formula	symmetry	system	functional	result	expt.
Tl5Se2I	I4/mcm	neutral Tl vacancy (6-fold site), 32-atom cell	hybrid DFT (HSE06)	calculated max. energy gap near EF 1.148 eV; calculated highest occupied to lowest unoccupied eigenvalue gap 0.000 eV	-
monoclinic Pb4MgS5	C2/m, No. 12	Au_Pb defect (site 1 of 2), 1 in 12	TASK	calculated max. energy gap near EF 1.619 eV; calculated highest occupied to lowest unoccupied eigenvalue gap 0.000 eV	-
tetragonal ZnHgTe2	I-42d, No. 122	-	hybrid DFT (HSE06)	calculated max. energy gap near EF 0.957 eV; calculated highest occupied to lowest unoccupied eigenvalue gap 0.957 eV	-
monoclinic V2NiO6	C2/c, No. 15	-	DD-r²SCANH	calculated max. energy gap near EF 4.442 eV; calculated highest occupied to lowest unoccupied eigenvalue gap 4.442 eV; maximum local spin moment 1.769 μB	-
MgCd5HgTe7	P1	neutral Hg-on-Cd antisite (site 2 of 5), 28-atom cell	hybrid DFT (HSE06)	calculated max. energy gap near EF 1.315 eV; calculated highest occupied to lowest unoccupied eigenvalue gap 1.315 eV	-
CsNaPbF6	P312	In substituting for Pb, 16.7% In	r²SCAN+rVV10	calculated max. energy gap near EF 4.207 eV; calculated highest occupied to lowest unoccupied eigenvalue gap 0.000 eV	-
chalcopyrite CdSiAs2	I-42d, No. 122	-	r²SCANh	calculated max. energy gap near EF 1.559 eV; calculated highest occupied to lowest unoccupied eigenvalue gap 1.559 eV	band gap = 1.6 eV
tetragonal VLaO4	I4_1/a, No. 88	-	hybrid DFT (HSE06)	calculated max. energy gap near EF 4.793 eV; calculated highest occupied to lowest unoccupied eigenvalue gap 4.793 eV	VLaO4 (monoclinic monazite, P21/c): band gap = 3.5 eV (powder)
bridgmanite (MgSiO3)	Pnma, No. 62	Ti_Mg defect, 1 in 8	DFT (r2SCAN)	calculated max. energy gap near EF 5.070 eV; calculated highest occupied to lowest unoccupied eigenvalue gap 1.572 eV	undoped MgSiO3 (enstatite, Pbca): band gap = 8.8 eV (300 K, normal-incidence specular reflectance)
monoclinic Zn2Cd3Mg3O8	C2/m, No. 12	-	hybrid DFT (HSE06)	calculated max. energy gap near EF 2.697 eV; calculated highest occupied to lowest unoccupied eigenvalue gap 2.697 eV	-
monoclinic ScAs3S6	P2_1/m, No. 11	Sb_As defect (site 3 of 3), 1 in 12	B1WC	calculated max. energy gap near EF 1.308 eV; calculated highest occupied to lowest unoccupied eigenvalue gap 1.308 eV	-
RbK2Cu3As2	R-3m	neutral Rb vacancy, 32-atom cell	AM05	calculated max. energy gap near EF 1.046 eV; calculated highest occupied to lowest unoccupied eigenvalue gap 0.000 eV	-
K3B6O10Br	R3m	Sr substituting for K, 1 in 6	DFT (r2SCAN)	calculated max. energy gap near EF 4.109 eV; calculated highest occupied to lowest unoccupied eigenvalue gap 1.468 eV	-
monoclinic Ti4Cu8Ag8SeS15	Cm, No. 8	-	hybrid DFT (HSE06)	calculated max. energy gap near EF 2.494 eV; calculated highest occupied to lowest unoccupied eigenvalue gap 2.494 eV	-
pyrite-type GeN2	-	Cl_N defect, 6.25% Cl	MN15	calculated max. energy gap near EF 4.745 eV; calculated highest occupied to lowest unoccupied eigenvalue gap 4.745 eV	-
CdS	P63mc	neutral Cd interstitial, 32-atom cell	LMBJ	calculated max. energy gap near EF 1.510 eV; calculated highest occupied to lowest unoccupied eigenvalue gap 0.574 eV	undoped CdS (sphalerite, F-43m): band gap = 2.4 eV